Q: What does r2SCAN meta-GGA give for PuSb (P4/mmm)?
A: The volume is 27.1 Å³/atom.
Experimentally, PuSb (Fm-3m) has a volume of 30.39 Å³/atom (diffraction).

Task: estimate the DFT (PBEsol) result for Sr2Ag2SeTeF2 (Cm).
Answer: volume 20.6 Å³/atom

Task: estimate the SevenNet-l3i5 (machine-learned potential) result for CaPbSn2O6 (Pmm2).
Answer: volume 14.0 Å³/atom

Task: estimate the DFT (PBEsol) result for TaNb2MoW12 (Fmmm) (pressurized to 16 GPa).
Answer: volume 15.2 Å³/atom

Task: estimate the DFT (PBEsol) result for Zr2NbMo3 (R-3m).
Answer: volume 18.2 Å³/atom

Q: What does rev-vdW-DF2 give for AuAgBr5 (C2/m) (biaxial ε∥ = +1.6%, (100) plane)?
A: The volume is 32.2 Å³/atom.

Q: What does HSE06+D3(BJ) give for C4H6S4 (P2_1/c)?
A: The volume is 12.6 Å³/atom.
In experiments on it, the volume is 13.47 Å³/atom (293 K, diffraction).

Q: What does PET-MAD-S 1.6 (machine-learned potential) give for GaAlSe2 (I4/mcm)?
A: The volume is 24.1 Å³/atom.

Q: What does SevenNet-0 (machine-learned potential) give for Y3Tl (Pm-3m) (biaxial ε∥ = -0.75%, (111) plane)?
A: The volume is 29.0 Å³/atom.

Q: What does DFT-LDA give for ZrAgGa (P-62m)?
A: The volume is 17.6 Å³/atom.

Q: What does DFT (PBEsol) give for cubic LaTiO3 (Pm-3m) (at 16 GPa)?
A: The volume is 11.1 Å³/atom.
As measured, LaTiO3 (Pm-3m) at ambient pressure has a volume of 12.05 Å³/atom (diffraction).

Task: estimate the HSE06 hybrid DFT result for Sr2InBi5 (I4/mmm) (relaxed from Fmmm).
Answer: volume 31.5 Å³/atom

Q: What does DFT (PBEsol) give for AuVO3 (R-3)?
A: The volume is 11.8 Å³/atom.

Q: What does SevenNet-l3i5+D3(BJ) (machine-learned potential) give for C24H10F24N10Rh2 (P-1) (pressurized to 0.5 GPa)?
A: The volume is 11.8 Å³/atom.
Experiment gives C24H10F24N10Rh2 (P-1) at ambient pressure a volume of 12.58 Å³/atom (100 K, diffraction).

Q: What does r2SCAN meta-GGA give for VW4C3 (I4/mcm)?
A: The volume is 11.4 Å³/atom.

Task: estimate the r²SCAN+rVV10 result for W2Pb2S5Se3 (P3m1) (pressurized to 2 GPa).
Answer: volume 21.2 Å³/atom

Task: estimate the DFT (PBEsol) result for Y3FeSn (Pm-3m).
Answer: volume 25.4 Å³/atom

Task: estimate the r2SCAN meta-GGA result for AgH2OCl (Pmma).
Answer: volume 13.8 Å³/atom

Task: estimate the r2SCAN meta-GGA result for NiRuF6 (P312).
Answer: volume 11.6 Å³/atom

Task: estimate the DFT (PBEsol) result for AgHF2 (P63/mmc).
Answer: volume 13.8 Å³/atom

Q: What does HSEsol give for Ti5Ir (P4/mmm)?
A: The volume is 15.9 Å³/atom.

Q: What does PET-OMat-S (machine-learned potential) give for WCo3 (Pm-3n)?
A: The volume is 12.1 Å³/atom.
In experiments on WCo3 (P63/mmc), the volume is 11.69 Å³/atom (diffraction).

Q: What does DFT (PBEsol) give for NaZn2AlSe4 (Fmm2)?
A: The volume is 24.3 Å³/atom.

Task: estimate the r2SCAN meta-GGA result for InAl3N2P2 (P3m1).
Answer: volume 16.5 Å³/atom